DFT results

r²SCAN predicts that the (115) surface plane of strontium nickel phosphide (SrNi2P4) in Fddd (no spin) has a work function of 4.39 eV.
Boltzmann equation in r²SCAN predicts that Y2CTe in P6_3/mmc has a mean width of the phonons, as a share of their frequency, in r2SCAN at 300 K of 2.4 %.
r²SCAN gives cesium barium chloride (Cs6BaCl8) in Fm-3m a density of 2.96 g/cm³, an energy above competing phases of 21 meV/atom and a cohesive energy of 3.47 eV/atom.
HSE gives CuZn2InSe4 in I-42m a lattice thermal conductivity along a at 300 K by the Boltzmann equation in HSE06 of 7.77 W/(m K), a lattice thermal conductivity along b at 300 K by the Boltzmann equation in HSE06 of 7.77 W/(m K), a lattice thermal conductivity along c at 300 K by the Boltzmann equation in HSE06 of 8.06 W/(m K), a free path beyond which half of the heat is carried at 300 K by the Boltzmann equation in HSE06 of 117.5 nm, a mean lattice thermal conductivity with one isotope of each element at 300 K by the Boltzmann equation in HSE06 of 7.96 W/(m K) and a share of the heat-carrying phonons' scattering that is by four-phonon collisions in HSE06 at 300 K of 14.1 %.
r²SCAN predicts that Sc5As4S in Immm has a formation energy of -1.72 eV per atom.
r²SCAN+rVV10 gives mercury cadmium zinc telluride (Hg2Cd2ZnTe5) in C2 a density of 6.65 g/cm³, an energy above competing phases of 5 meV/atom and a cohesive energy of 2.21 eV/atom.
HSE gives InS (indium monosulfide) in P6_3/mmc a theoretical least direct gap of 1.59 eV. When InS (orthorhombic, Pnnm) is measured, the smallest direct gap is 2.58 eV (single crystal, 10 K, optical absorption).
r²SCAN gives the A15 Nb3Ga (210) surface a work function of 4.11 eV.
GGA-PBEsol predicts that Cu (copper) in Fm-3m has a density of 9.33 g/cm³, an energy above competing phases of 0 meV/atom and a states at Fermi level of 0.30 per eV per atom. As measured, it has a density of 8940 kg/m³ (annealed).
r²SCAN0 gives C5A3 (pentacalcium trialuminate) a magnetic moment of 0.00 μB per atom.
HSE06+D3 gives (CH9N6)(C2H3O2N6) in P-1 a formation energy of -0.04 eV per atom.
GGA-PBEsol predicts that lithium copper germanide (LiCuGe) in P-6m2 has a phonon-limited resistivity at 300 K of 11.4 μΩ cm.
r²SCAN gives the (001) surface plane of Mg3CuGa3 intermetallic in C2/m a surface energy of 0.88 J/m².
r²SCAN predicts that Hf4BN2 in C2/m has a density of 12.70 g/cm³, an energy above competing phases of 61 meV/atom, a cohesive energy of 7.22 eV/atom and a states at Fermi level of 0.30 per eV per atom.
r²SCAN predicts that the (20-1) surface plane of platinum silicide (Pt3Si4) in C2/m has a surface energy of 1.09 J/m².
HSE06+D3 predicts that Sn2Se3 (tin sesquiselenide) in Pnma has a theoretical band gap of 0.46 eV.